Compound & Symmetry & System & lab value & Method & Remark & Result \\
\hline
SnZnMg & P6_3mc, hexagonal & - & - & r²SCAN & - & net spin moment 0.00 μB/atom \\
GaTi6Sb(011) & Amm2, orthorhombic & - & - & r²SCAN & - & surface formation energy 1.54 J/m² \\
NaZr3Te6 & P-3m1 & - & - & optB86b-vdW & - & Wulff shape elongation 1; Wulff shape flatness 2.39; relative area of the most exposed facet family in the Wulff construction 50 %; Wulff-shape surface energy Σγ_hkl A_hkl/ΣA_hkl 0.40 J/m²; formation energy at a particle size of 5 nm -0.815 eV atom⁻¹; sphericity Ψ of the equilibrium particle shape 0.80 \\
Ni2Y3Ge3 & Cmcm, orthorhombic & - & - & r²SCAN & - & rigidity modulus 67 GPa; E-modulus 164 GPa \\
cubic Laves phase SrPd2 & Fd-3m & - & - & r²SCAN & - & formation energy from the elements -0.66 eV atom⁻¹ \\
GaBi7K16Cl40 & Cm, monoclinic & - & - & HSEsol & - & calculated band-gap energy (incl. SOC) 3.56 eV; crystallographic density Dx 3.44 g/cm³; energy relative to competing phases 17 meV atom⁻¹ \\
AlZnPS & R3m, rhombohedral & - & - & r²SCAN & - & net spin moment 0.00 μB/atom \\
ZnRh & Pm-3m, cubic & N_i center & - & MS2 & - & E_bind (single N interstitial) -2.15 eV; excess volume of the cell with one added N atom over the pristine cell 9.5 Å3; net cell magnetic moment change ΔM for one added N atom 0.61 Bohr magnetons \\
Ta11Ca8SbO38(012) & P2, monoclinic & - & - & r²SCAN & perhaps lowered by a distortion & surface formation energy 1.11 J/m² \\
Al5IrSc & P4/mmm, tetragonal & - & - & r²SCAN & - & volume per atom 17.0 Å^3/atom \\
KCdAsO4 & R-3 & - & - & a hybrid's calculation of manganese's light (HSE06 ΔSCF on r²SCAN+U's structure, scaled to measurement) & - & Eem(Mn²⁺) 1.99 eV \\
BaMg2Bi2 & P-3m1 & neutral Mg vacancy, Mg-rich & - & r²SCAN & - & E_f 2.46 eV \\
VYB4(211) & Pbam, orthorhombic & - & - & r²SCAN+rVV10 & - & work function Φ 3.98 eV \\
β-SiB3 & - & Co_i center & - & the study of a defect (r²SCAN, against HSE06's band edges) & - & defect formation enthalpy at mid-gap EF under the growth conditions most favourable to the defect 1.79 eV; interstitial E_f at EF = Eg/2 (elemental chemical potential) 0.93 eV \\
In5Co2Zr4(10-1) & P2/m, monoclinic & - & - & PET-MAD, on structures that it relaxed and DFT didn't & on (10−1), next to In and Zr & dissociative adsorption barrier of gas-phase N2 (MLIP, on MLIP-relaxed structures) 1.42 eV; ΔE‡(N2* dissociation, MLIP//MLIP) 1.79 eV; ETS for N2 dissociation (relaxed and evaluated with an ML potential) 1.42 eV; MLIP energy of adjacent coadsorbed N2 fragments (MLIP-relaxed structures) 0.48 eV \\
BeMgSi2P4 & I-4, tetragonal & Ag_Mg center & - & the study of a defect (r²SCAN, against HSE06's band edges) & - & defect formation enthalpy at mid-gap EF under the growth conditions most favourable to the defect 0.58 eV; defect formation energy E_f (most stable site, EF at mid-gap, growth conditions favoring the defect) 0.58 eV \\
NiCaGe(001) & P4/nmm, tetragonal & - & - & RPBE & - & OH adsorption energy (RPBE) -1.30 eV; adsorption energy of atomic chlorine at the GGA-RPBE level -2.33 eV; RPBE adsorption energy of Cl relative to that of OH -1.026 eV \\
Bi2GeTe4 & R3m, rhombohedral & - & Bi2GeTe4 (R-3m): band gap = 0.2 eV (0 K) & r²SCAN+rVV10 & - & calculated band gap 0.48 eV \\
Ti16N15 & Im-3m & no spin & - & r²SCAN & - & crystallographic density Dx 5.35 g/cm³; cohesion energy 6.63 eV atom⁻¹; D(EF) 0.462 per eV per atom \\
GaPt6Ge & I-42m, tetragonal & - & - & r²SCAN & - & net spin moment 0.00 μB/atom \\
FeMoTa4(131) & Cmmm, orthorhombic & - & - & r²SCAN & - & work function Φ 4.70 eV \\
Au4Ca3 & R-3, rhombohedral & - & - & r²SCAN & - & crystallographic density Dx 9.29 g/cm³; energy relative to competing phases 2 meV atom⁻¹; cohesion energy 3.67 eV atom⁻¹; D(EF) 0.37 per eV per atom \\
fcc Pr & Fm-3m & - & volume = 34.37 Å³/atom (diffraction) & r²SCAN & - & volume per atom 36.7 Å^3/atom \\
K6MgO4 & P63mc & - & - & r²SCAN+rVV10 & - & crystallographic density Dx 2.69 g/cm³; energy relative to competing phases -19 meV atom⁻¹; cohesion energy 3.27 eV atom⁻¹ \\
Hf4N5 & I4/m & (001) surface & - & PET-MAD, on structures that it relaxed and DFT didn't & on (001), O next to Hf, H to Hf and N & ΔE‡(H2O* dissociation, MLIP//MLIP) 0.10 eV; ETS for H2O dissociation (relaxed and evaluated with an ML potential) -0.83 eV \\
La2Se3O9 & Pnma, orthorhombic & - & - & the study of doping limits (r²SCAN, against HSE06's band edges) & - & n-type dopability limit below the conduction-band minimum (CBM) 1.43 eV; p-type Fermi level limit above Ev 1.13 eV \\
VNiLiO4 & P4_322, tetragonal & - & - & HSE & - & volume per atom 9.8 Å^3/atom \\
SnSCNF & Pnma, orthorhombic & - & - & rev-vdW-DF2 & - & crystallographic density Dx 3.30 g/cm³ \\
R-Nb2O5 & C2/m & start: r²SCAN & Nb2O5 (orthorhombic T-phase, Pbam): band gap = 3.42 eV (powder, UV-vis spectroscopy) & G0W0 from r²SCAN & - & min. Eg^dir (G0W0, r2SCAN start) 4.73 eV; lowest direct bandgap relative to the fundamental bandgap (one-shot GW from r2SCAN) 0.64 eV \\
Zn2PtHf & Cmcm, orthorhombic & - & - & r²SCAN & - & volume per atom 16.1 Å^3/atom \\
TiBaN2 & P4/nmm, tetragonal & - & - & HSE & - & calculated direct band gap 1.99 eV \\
Sr4AuZn3 & Pmm2 & (001) surface & - & RPBE & - & adsorption energy of atomic nitrogen at the GGA-RPBE level -0.49 eV \\